Simulation summary

Nb2AlN3 (C2/m), (100) surface, 14.0 Å film | DFT (r2SCAN) | density of states N(E) averaged over approximately EF ± 0.2 eV: 0.314 states/eV per atom
InTe (P63/mmc) | PBE+D3(BJ) | formation energy from the elements: -0.27 eV per atom; vs experiment: InTe (I4/mcm): formation enthalpy -17.2 kcal/mol, or -0.373 eV/atom (298 K)
δ-gallium selenide (No. 186) | HSE06@PBE | theoretical direct band gap: 1.688 eV; vs experiment: GaSe (P63mc): band gap 2.3 eV (film, 3 layers, 77 K, scanning tunnelling spectroscopy)
C54 titanium digermanide, (001) facet, t_film = 13.2 Å | DFT (LDA) | density of states N(E) averaged over approximately EF ± 0.2 eV: 0.731 states/eV per atom
WS2 (P63/mmc), sheet, 1 layer | rVV10 | electron affinity χ: 3.87 eV; vs experiment: WS2 (R3m): electron affinity 3.62 eV (film, 1 layer, inverse photoemission with UPS)
GaAl₃As₄ (No. 160), lead dopant on an aluminum site (site 3 of 3), 1/12 substitution | AM05 (remark: doubtful: it includes the strain energy of another functional's geometry) | energy of substitution: 1.92 eV
PbCdI₄ (No. 10) | PBE+D3(BJ) | Voigt–Reuss–Hill shear modulus: 7.51 GPa | isotropic Young's modulus in the Voigt–Reuss–Hill (VRH) scheme: 19.38 GPa | Poisson's ratio from the Hill-averaged bulk and shear moduli: 0.290
RhPt (R-3m), (10-10) surface, 4.7 Å film | DFT (PBEsol) | γ_surf: 2.35 J/m²
Pt₃PdGeSi₃ (No. 6) | DFT (PBE) | density of states N(E) averaged over approximately EF ± 0.4 eV: 0.268 states/eV per atom
ScInN2 (R-3m), neutral Sc-on-In antisite, 28-atom cell, from the pure elements | PBE+rVV10L (remark: doubtful: it includes the strain energy of another functional's geometry) | formation enthalpy: -4.35 eV
HfSeTe (P2/m) | PBE+D3(BJ) | volume per atom: 26.6 Å³/atom
ScGaN2 (R-3m), (10-10) surface, 5.4 Å film | DFT (PBE) (remark: doubtful: the cells may differ in a second way, such as a distortion that only some of them made, so their differences needn't come from the stated change) | γ_surf: 1.29 J/m²